CsBe4As3 in P4/mmm, +1.5% uniaxial deformation along [001]
functional: PBEsol+D3
volume: 18 Å³/atom

Ca3SrNb2O9 in P-3m1
functional: CHGNet 0.3.0 (machine-learned potential)
volume: 16 Å³/atom

PdGa in Pm-3m
functional: DFT-PBEsol
volume: 14 Å³/atom
expt.: PdGa (P213): volume 14.68 Å³/atom (295 K, diffraction)

BT2 in C2/m, at 8 GPa
functional: MACE-MPA-0 (machine-learned potential)
volume: 12 Å³/atom
expt.: BaTi2O5 (C2/m) at ambient pressure: volume 12.68 Å³/atom (diffraction)

NaHgTe in C2/m
functional: DFT-HSE06
remark: doubtful: it relaxed to a cell whose proportions differ from the given one's by over 8%
volume: 36 Å³/atom

Rb2Cu2HfTe4 in C2/m
functional: PET-OMat-S (machine-learned potential)
volume: 30 Å³/atom

Ge2Si5C in P3m1, at 6 GPa
functional: GFN1-xTB (tight binding)
volume: 19 Å³/atom

tetrabromomethane in C2/c, at 8 GPa
functional: r²SCAN+D3(BJ)
volume: 21 Å³/atom

Au in Im-3m
functional: PET-OMat-S (machine-learned potential)
volume: 18 Å³/atom
expt.: Au (Fm-3m): volume 16.96 Å³/atom (diffraction)

IrNi in I41/amd
functional: HISS
volume: 12 Å³/atom

Y2NbCu6 in P6/mmm
functional: r²SCAN+D3(BJ)-ATM+SOC
volume: 16 Å³/atom

Sc4GeSe3 in Cmmm
functional: PET-OMat-S (machine-learned potential)
volume: 21 Å³/atom